First-principles data

Formula  Space group  Case  Method  Remark  Result  experiment
Al2Ir  C2/m  on the lattice of Al2Cu  r2SCAN  -  average nearest-neighbor distance ⟨dNN⟩ 2.546 Å; mean bond length between the Ir site and its 12 nearest neighbours 2.742 Å  -
rhombohedral SrBa2Li3P3  #155  -  HSE06  doubtful: it includes the strain energy of another functional's geometry  mixing enthalpy with respect to P-6m2 LiSrP and P-6m2 LiBaP 6.215 meV/atom  -
tetragonal ZnMg5O6  #123  -  rigid-ion Morse (force field)  -  mean atomic volume 9 Å³ per atom  -
tetragonal Al2Ag4YGd5  #139  -  SevenNet-0 (machine-learned potential)  -  aggregate shear-wave velocity VS 1.431 km s⁻¹; θD from elastic constants 165.1 K  -
Te4Bi3AsSe2  Cm  -  optPBE-vdW  -  E_form -0.2 eV per atom  -
tetragonal Sn4NiPd  #123  at 4 GPa  PBEsol  -  lowest optical-branch frequency at the BZ center (negative for an imaginary mode) 79.16 1/cm  -
orthorhombic InCu2Sr2  #71  -  r2SCAN  -  ρ 5.426 g/cm^3; average nearest-neighbor distance ⟨dNN⟩ 2.872 Å; unit-cell edge length a 4.436 Å; cell length b 6.020 Å; unit-cell edge length c 9.560 Å; mean bond length between the In site and its 4 nearest neighbours 2.810 Å  -
ZrGa2Al  I-4m2  -  HSE06  -  DOS near EF (about ±0.2 eV) 0.248 states/eV per atom; average Fermi velocity 8.313 10⁵ m/s; polycrystalline shear modulus in the Voigt-Reuss-Hill approximation 86.89 GPa; polycrystalline Young's modulus (Hill) 206.3 GPa; elastic stiffness constant C11 199.2 GPa; elastic stiffness constant C12 98.24 GPa  -
tetragonal PdRu2W  #123  -  PBEsol  -  elastic stiffness constant C13 246.1 GPa; elastic stiffness constant C33 468.9 GPa; elastic stiffness constant C44 230.8 GPa; Drude plasma energy ħω_p averaged over directions 5.776 eV; basal-plane Drude plasma energy ħω_p 5.966 eV; unscreened plasma frequency along c 5.373 eV  -
D022 Al3Nb  -  -  optB88-vdW  -  mean atomic volume 16 Å³ per atom  -
orthorhombic Ba2KAsO5  #71  -  HSE06  -  calculated minimum direct energy gap 3.955 eV  -
trigonal SiGe  #156  +3% biaxial strain in the (0001) plane  PBEsol  without LO-TO splitting  ω_max(Γ) 392 1/cm  Si0.5Ge0.5 (diamond-type random alloy, Fd-3m): highest zone-centre phonon 490 cm⁻¹ (film, 300 K, Raman scattering)